Calculated properties

r2SCAN+rVV10 run on NaTlCl2 (space group Fd-3m, no. 227) finished: wavenumber of the softest optical phonon = 32 cm^-1, frequency of the softest polar mode = 70 cm^-1, Reststrahlen band width (Re ε < 0) within 30–330 cm⁻¹ = 85 cm^-1
hybrid DFT (HSE06) run on indium(I) bromide (InBr) (space group Cmcm, no. 63) finished: calculated band gap Eg = 1.22 eV; vs experiment: band gap 2.13 eV (an indirect exciton gap, at 2 K, by wavelength-modulated absorption, on a single crystal)
DFT-PBEsol run on Li2CuSi2 (space group I41/amd, no. 141) finished: room-temperature resistivity = 11.0 μΩ·cm
DFT (r2SCAN) run on Zn2GeO4 (space group P4122) finished: atomic volume = 10.4 Å³ per atom; vs experiment: Zn2GeO4 (R-3): volume 13.41 Å³/atom (diffraction)
DFT (r2SCAN) run on Pt2O3F2 (space group C2/m, no. 12) finished: formation energy from the elements = -0.84 eV per atom
DFT (r2SCAN) run on RbSbSiO5 (space group Pna21, no. 33) finished: largest e33 over all crystal orientations = 0.54 C/m², maximum longitudinal piezoelectric strain coefficient = 3.1 pC/N, piezoelectric voltage coefficient g33 along the direction of its maximum = 39.5 mV m/N, largest shear piezoelectric strain constant = 3.2 pC/N, dh = 1.0 pC/N, largest squared coupling factor of the longitudinal thickness mode = 1.7 %
anisotropic Eliashberg theory in r2SCAN run on B33 HfPt finished: superconducting transition temperature from anisotropic Eliashberg theory with the r2SCAN functional = 0.0 K
r2SCAN+rVV10 run on Cs2RbAg3As2 (space group R-3m, no. 166) finished: calculated Kane energy at the minimum direct band gap = 0.72 eV, calculated optical absorption edge minus bandgap = 0.26 eV
DFT-PBEsol run on LuCu2Be2 (space group I4/mmm) finished: atomic volume = 13.1 Å³ per atom
DFT (r2SCAN) run on neodymium tantalate (NdTaO4) (space group P21/c, no. 14) finished: atomic volume = 13.2 Å³ per atom; vs experiment: NdTaO4 (C2/c): volume 13.12 Å³/atom (diffraction)
DFT (r2SCAN) run on La2SiO4Te (space group Pbcm, no. 57) finished: electron effective mass for density of states calculations = 5.04 m_e, smallest principal value of the conduction-band effective mass tensor = 4.70 m_e, m*e along the heaviest axis = 5.23 m_e, splitting between the lowest and next conduction bands at the conduction band minimum = 0.14 eV, m*_DOS,h = 1.91 m_e, hole effective mass in the lightest direction = 0.37 m_e
DD-r2SCANH with spin-orbit coupling run on ZrPtSn (space group F-43m, no. 216) finished: calculated band gap Eg = 1.24 eV
DFT (r2SCAN) run on Tl3NbSe4 (space group I-43m), temperature: 600, doping: 21 finished: conductivity mass for n-type doping of 10²¹ cm⁻³ at 600 K = 2.08 m_e, Fermi surface complexity factor at an electron concentration of 10²¹ cm⁻³ and 600 K = 3.7, n-type PF_max (best axis, 600 K, τ = 10 fs) = 56.5 μW/(cm K²), conductivity mass for p-type doping of 10²¹ cm⁻³ at 600 K = 0.96 m_e, hole complexity factor at 600 K and p = 10²¹ cm⁻³ = 4.3, best-axis power factor S²σ at optimal hole doping at 600 K for a relaxation time of 10 fs = 53.7 μW/(cm K²)
r2SCAN+D4 run on La2BiO3Br3 (space group P21/m, no. 11) finished: atomic volume = 21.6 Å³ per atom
DFT (r2SCAN) run on Ti2Sb (space group I4/mmm, no. 139) finished: mass density = 6.37 g cm⁻³, E_hull (compound itself excluded from the hull) = -23 meV/atom, cohesive energy Ec = 4.52 eV per atom, D(EF) = 0.70 per eV per atom
DFT (r2SCAN) run on PaO2(IO3) (space group Pna21, no. 33) finished: formation energy from the elements = -2.03 eV per atom
DFT-PBEsol run on CaPd3P (space group Aea2) finished: direction-averaged CLTE (PBEsol, full QHA, T = 300 K) = 12.8 ppm/K, PBEsol percentage of the other modes' thermal expansion cancelled at 300 K by phonons that stiffen on expansion = 0.0 %
r2SCAN+U run on bixbyite-type chromium(III) oxide finished: effective mass of electrons = 2.17 m_e
DFT (r2SCAN) run on Ta2NbO3 (space group P4/mmm) finished: atomic volume = 12.4 Å³ per atom
DFT (r2SCAN) run on lithium peroxide (Li2O2) (space group P-62m, no. 189) finished: mass density = 2.37 g cm⁻³, E_hull (compound itself excluded from the hull) = 14 meV/atom, cohesive energy Ec = 3.72 eV per atom; vs experiment: Li2O2 (P63/mmc): density 2.3 g/cm³
DFT (r2SCAN) run on SnSeS (space group P21/m, no. 11) finished: formation energy from the elements = -0.45 eV per atom
DFT (r2SCAN) run on CaSb2O6 (space group P321) finished: formation energy from the elements = -2.04 eV per atom
r2SCAN+rVV10 run on VO2(ClO2) (space group P21, no. 4) finished: wavenumber of the softest optical phonon = 75 cm^-1, highest Γ-point phonon frequency including LO–TO splitting = 1019 cm^-1, total width of the hyperbolic bands = 495 cm^-1, frequency of the softest polar mode = 109 cm^-1
r2SCAN+rVV10 run on Sc2HfSe4 (space group Cmmm, no. 65) finished: hyperbolic bandwidth = 0.00 eV, chroma = 18, lightness in CIE L*a*b* colour space = 50, colour coordinate a* = -8, b* (yellowness/blueness) = -16, smallest principal plasma frequency ħω_p = 3.72 eV
r2SCAN+rVV10 run on Rb2AgCeCl6 (space group Fm-3m, no. 225) (remark: the magnetic order is undecided) finished: largest site-resolved magnetic moment = 0.98 μ_B, μ0M = 0.04 T, E(lowest non-FM order) − E(FM) = 0.0 meV per magnetic atom
DFT (r2SCAN) run on thorium oxyselenide (ThOSe) (space group P4/nmm, no. 129) finished: mass density = 9.41 g cm⁻³, E_hull (compound itself excluded from the hull) = -98 meV/atom, cohesive energy Ec = 6.98 eV per atom; vs experiment: density 9.49 g/cm³ (PbFCl type, X-ray density, X-ray diffraction)
DFT (r2SCAN) run on Na2Pb2O3 (space group I213) finished: atomic volume = 17.3 Å³ per atom
r2SCAN+rVV10 run on BaGeSiF (space group P4/nmm, no. 129) finished: calculated band gap Eg = 0.00 eV
r2SCAN+rVV10 run on YAuO2 (space group R-3m, no. 166) finished: total magnetic moment per atom = 0.00 μB per atom
r2SCAN+rVV10 run on ordered ReSe0.75S1.25 (space group P1, no. 1) finished: highest hole effective mass in any crystal direction = 2.48 m_e, splitting between the top two valence bands at the VBM = 0.29 eV, smallest vertical gap to the next band up among states near the conduction band edge = 0.57 eV, minimum splitting between the top two valence bands near the VBM = 0.11 eV
DFT (r2SCAN) run on Na2Pb2O5 (space group Cmcm) finished: formation energy from the elements = -1.30 eV per atom
r2SCAN's bands with HSE06's correction to the gap (with spin-orbit coupling) run on Fe3Se2S4 (space group P21/c, no. 14), temperature: 600, doping: 21 finished: calculated band gap with SOC (negative for band overlap) = 1.97 eV